Simulation summary

1. antiperovskite Fe4N: revPBE net magnetic moment 2.03 μB/atom; vs observed: saturation moment per atom = 1.8 μB (γ', 0 K)
2. scheelite-type BaMoO4 (I41/a): HSE formation energy -2.58 eV/atom; vs observed: formation enthalpy = -1548 kJ/mol
3. NaBrO3 (P213): rVV10 longitudinal speed of sound 4.28 km/s, transverse speed of sound 2.42 km/s, Debye temperature 324 K; vs observed: longitudinal speed of sound = 3.954 km/s (cubic, single crystal, 298 K, Hill average of single-crystal constants, adiabatic, ultrasonic pulse), transverse speed of sound = 2.236 km/s (cubic, single crystal, 300 K, Hill average of single-crystal constants, adiabatic, ultrasonic pulse), Debye temperature = 247 K
4. MoPt2-type VPt2 (Immm): r²SCAN lattice constant a 2.730 Å, lattice constant b 3.823 Å, lattice constant c 8.363 Å; vs observed: a = 2.73, b = 3.8, c = 8.323 Å (diffraction, on the paper's own axes)
5. BaZnF4 (Cmc21): r²SCAN, Reuss's bound, as under hydrostatic pressure bulk modulus 58 GPa
6. BaHgSe2 (Pmc21): HSE volume 31.9 Å³/atom; vs observed: volume = 30.76 Å³/atom (153 K, diffraction)
7. chalcopyrite AgAlTe2, using the r2SCAN-rVV10 relaxed structure: r²SCAN with spin-orbit coupling computed band gap 1.58 eV; vs observed: band gap = 2.27 eV (chalcopyrite, direct)
8. B2 TiNi (Pm-3m): LDA formation energy -0.37 eV/atom; vs observed: formation enthalpy = -67.7 kJ/mol, or -0.351 eV/atom (B2, 298.15 K, calorimetry)
9. zircon-type YCrO4: HSEsol computed least direct gap 2.25 eV
10. ZnSc2S4 (Fd-3m): SCAN computed band gap 0.92 eV; vs observed: band gap = 2.1 eV (spinel)
11. C11b Hf2Cu: AM05 volume 18.0 Å³/atom; vs observed: volume = 18.64 Å³/atom (diffraction)
12. chalcopyrite ZnSiP2 (I-42d), using the r2SCAN-rVV10 relaxed structure: r²SCAN (remark: of the electrons alone, at long wavelengths) refractive index 3.08, birefringence 0.0149; vs observed: refractive index = 3.31 (at 600 nm, in the basal plane, 300 K), size of the birefringence = 0.0065 (at 2066 nm, 77 K)
13. chalcopyrite AgInTe2: MS2 volume 33.1 Å³/atom; vs observed: volume = 33.02 Å³/atom (diffraction)
14. Cs2CO3 (P21/c): PET-OMATPES (a learned potential that was trained on r²SCAN), at its own relaxed structure and not DFT's formation energy -1.86 eV/atom; vs observed: formation enthalpy = -1139.7 kJ/mol (298 K)
15. TlBiS2 (R-3m), on the r2SCAN+rVV10 structure: QSGW computed least direct gap 1.07 eV; vs observed: band gap = 0.4 eV
16. corundum-type Ti2O3 (R-3c): revPBE+D3 bulk modulus 224 GPa; vs observed: bulk modulus = 207.6 GPa (adiabatic)